Calculated properties

ordered Hf<sub>0.5</sub>Ti<sub>0.5</sub>N (space group P-6m2); DFT (LDA); a: 3.007 Å; unit-cell edge length c: 5.186 Å; density ρ: 10.40 g/cm^3; mean NN distance: 2.152 Å; mean nearest-neighbour (NN) distance of nitrogen for a coordination number of 6: 2.167 Å
SnAgY (space group P6<sub>3</sub>mc); DFT-r2SCAN; a: 4.706 Å; unit-cell edge length c: 7.446 Å; density ρ: 7.337 g/cm^3; mean NN distance: 2.888 Å; mean nearest-neighbour (NN) distance of tin for a coordination number of 10: 3.123 Å [expt.: a = 4.683, c = 7.372 Å (polycrystal, X-ray diffraction)]
ZnCd<sub>3</sub>S<sub>2</sub>Se<sub>2</sub> (space group Pm); DFT-PBE; a: 6.905 Å; length of lattice vector b: 4.183 Å; unit-cell edge length c: 7.281 Å; density ρ: 4.932 g/cm^3; mean NN distance: 2.514 Å; β (conventional cell): 90.05 °
InBiPBr, sheet, two layers, turned 180°, Bi over P; PBE+D3(BJ); a: 3.988 Å; mean NN distance: 2.836 Å; out-of-plane distance between the outermost atoms: 13.08 Å; spacing d between monolayer centers in the bilayer: 8.001 Å
ordered AlSe<sub>0.5</sub>S<sub>0.5</sub>, 2D sheet; PBE+D3(BJ); a: 3.640 Å; mean NN distance: 2.386 Å; out-of-plane distance between the outermost atoms: 4.826 Å
NiPdPtFe (space group Pmmm); DFT-PBE; a: 3.671 Å; length of lattice vector b: 3.847 Å; unit-cell edge length c: 3.872 Å; density ρ: 12.63 g/cm^3; mean NN distance: 2.659 Å; mean nearest-neighbour (NN) distance of iron for a coordination number of 12: 2.685 Å
YGaN2 (space group P3m1); DFT-PBEsol; a: 3.520 Å; unit-cell edge length c: 5.450 Å; density ρ: 5.300 g/cm^3; mean NN distance: 2.020 Å; mean nearest-neighbour (NN) distance of gallium for a coordination number of 4: 2.049 Å
bct In; DFT-PBE (remark: doubtful: the cell's symmetry or starting geometry may have kept it from a lower structure); a: 3.470 Å; unit-cell edge length c: 4.570 Å; mean NN distance: 3.353 Å [expt.: a = 3.252, c = 4.946 Å (tetragonal, 299 K)]
CdZnO2 (space group Pmc21); DFT-PBEsol; a: 3.380 Å; length of lattice vector b: 5.990 Å; unit-cell edge length c: 5.491 Å; density ρ: 6.267 g/cm^3; mean NN distance: 2.025 Å; mean nearest-neighbour (NN) distance of cadmium for a coordination number of 4: 2.197 Å
BiSnSbTe<sub>4</sub>, 2D sheet, 2L, parallel, top-layer Te over bottom-layer Sb; rev-vdW-DF2; a: 4.377 Å; mean NN distance: 3.095 Å; out-of-plane distance between the outermost atoms: 25.56 Å; spacing d between monolayer centers in the bilayer: 14.32 Å
rutile GeO<sub>2</sub>; DFT-PBE; a: 4.489 Å; unit-cell edge length c: 2.906 Å; density ρ: 5.933 g/cm^3; mean NN distance: 1.900 Å; mean nearest-neighbour (NN) distance of germanium for a coordination number of 6: 1.917 Å [expt.: a = 4.396 Å (298 K, X-ray powder diffraction), density = 6.279 g/cm³ (rutile structure, 298 K)]
ZnSnTe<sub>2</sub>, 2D sheet, 2L, parallel, top-layer Te over bottom-layer Zn; r²SCAN+D3(BJ); a: 4.274 Å; mean NN distance: 2.706 Å; out-of-plane distance between the outermost atoms: 13.49 Å; spacing d between monolayer centers in the bilayer: 8.445 Å
ordered NiSi<sub>0.25</sub>Ge<sub>0.75</sub> (space group Pm); DFT-r2SCAN; a: 5.287 Å; length of lattice vector b: 3.397 Å; unit-cell edge length c: 5.762 Å; density ρ: 7.715 g/cm^3; mean NN distance: 2.310 Å; β (conventional cell): 90.02 °
ZnCdSeTe (space group Pmm2); DFT-PBEsol; a: 4.250 Å; length of lattice vector b: 4.300 Å; unit-cell edge length c: 6.087 Å; density ρ: 5.738 g/cm^3; mean NN distance: 2.559 Å; mean nearest-neighbour (NN) distance of cadmium for a coordination number of 4: 2.703 Å
TiSSe, sheet; PBE+D3(BJ); a: 3.428 Å; mean NN distance: 2.456 Å; out-of-plane distance between the outermost atoms: 2.994 Å
Li (space group Fm-3m); DFT-r2SCAN; a: 4.381 Å; density ρ: 0.548 g/cm^3; mean NN distance: 3.098 Å; mean nearest-neighbour (NN) distance of lithium for a coordination number of 12: 3.098 Å [expt.: a = 4.41 Å (A1, produced by deformation at low temperature), density = 0.5445 g/cm³ (ccp, 78 K)]
NiClBr, 2D sheet, two monolayers stacked with a 180° twist, chlorine above bromine; PBE+D3(BJ); a: 3.547 Å; mean NN distance: 2.445 Å; out-of-plane distance between the outermost atoms: 9.115 Å; spacing d between monolayer centers in the bilayer: 6.384 Å
MoTe<sub>2</sub>, 2D sheet; rev-vdW-DF2; a: 3.539 Å; mean NN distance: 2.731 Å; out-of-plane distance between the outermost atoms: 3.623 Å
BiSbSTe<sub>2</sub>, 2D sheet, 2L, parallel, top-layer Te over bottom-layer S; PBE+D3(BJ); a: 4.175 Å; mean NN distance: 2.959 Å; out-of-plane distance between the outermost atoms: 16.70 Å; spacing d between monolayer centers in the bilayer: 9.763 Å
VSe<sub>2</sub> (space group P-3m1); PBE+D3(BJ) (remark: not the ground state); a: 3.300 Å; unit-cell edge length c: 5.979 Å; density ρ: 6.150 g/cm^3; mean NN distance: 2.473 Å; mean nearest-neighbour (NN) distance of vanadium for a coordination number of 6: 2.473 Å [expt.: a = 3.36 Å (CdI2 type)]
AgNaSe (space group P4/nmm); DFT-PBEsol; a: 4.199 Å; unit-cell edge length c: 7.200 Å; density ρ: 5.490 g/cm^3; mean NN distance: 2.826 Å; mean nearest-neighbour (NN) distance of selenium for a coordination number of 9: 2.906 Å
InYCl<sub>2</sub>, 2D sheet, two monolayers stacked with a 180° twist, chlorine above yttrium; PBE+D3(BJ); a: 3.613 Å; mean NN distance: 2.744 Å; out-of-plane distance between the outermost atoms: 15.04 Å; spacing d between monolayer centers in the bilayer: 9.002 Å
WC-type NbN; DFT-r2SCAN; a: 2.953 Å; unit-cell edge length c: 2.876 Å; density ρ: 8.174 g/cm^3; mean NN distance: 2.230 Å; mean nearest-neighbour (NN) distance of nitrogen for a coordination number of 6: 2.230 Å [expt.: a = 2.95, c = 2.772 Å (WC type, N-deficient, NbN0.80-NbN0.90); NbN (NaCl type, Fm-3m): density = 8.371 g/cm³ (298 K, theoretical, from lattice constants)]
CrPCl, sheet, two layers, turned 180°, P over P; rev-vdW-DF2; a: 3.467 Å; mean NN distance: 2.353 Å; out-of-plane distance between the outermost atoms: 8.345 Å; spacing d between monolayer centers in the bilayer: 5.737 Å